Compound  Symmetry  System  observed  Functional  Remark  Enthalpy of formation [eV atom⁻¹]
Ag2CuSb  Pmm2, No. 25  -  -  PBE+SOC  doubtful: it includes the strain energy of another functional's geometry  0.12
BaMnZn2  P4/mmm, No. 123  spins ferromagnetic  -  PBEsol  -  0.16
SnAl2HfO6  P4/mmm, No. 123  -  -  PBE  -  -2.45
Cu2ZnSnO4  P-3m1  -  -  PBE  -  -0.81
Ta6C5  C2/m, No. 12  -  -  SCAN  doubtful: it includes the strain energy of another functional's geometry  -0.66
Y6ScGaN8  C2/m  -  -  PET-OMat-S (machine-learned potential)  -  -1.53
PtNiGeSi  Pmc21  -  -  MACE-MPA-0 (machine-learned potential)  -  -0.45
wurtzite AlSb  P63mc, No. 186  -  AlSb (F-43m): formation enthalpy = -50.4 kJ/mol  PET-OMAD-S (machine-learned potential)  -  -0.11
Ba2TiRuO6  Amm2, No. 38  -  -  PBE  -  -2.42
Pb3Hf2SnO9  P4mm, No. 99  -  -  PBE  doubtful: it includes the strain energy of another functional's geometry  -2.11
BaLaScO4  I4mm, No. 107  -  -  PBE  -  -3.21
Ti7Pt15Ni6  P-3m1, No. 164  -  -  PBE  -  -0.75
KScTi2O6  Amm2, No. 38  -  -  RPBE  doubtful: it includes the strain energy of another functional's geometry  -2.71
Ba2FeNbO6  P4/mmm, No. 123  -  -  r2SCAN  doubtful: it includes the strain energy of another functional's geometry  -2.76
C15 HfNi2  Fd-3m, No. 227  -  -  PBEsol  -  -0.51
Sn3Si3C4Ge2  P3m1, No. 156  -  -  r2SCAN+rVV10  -  0.48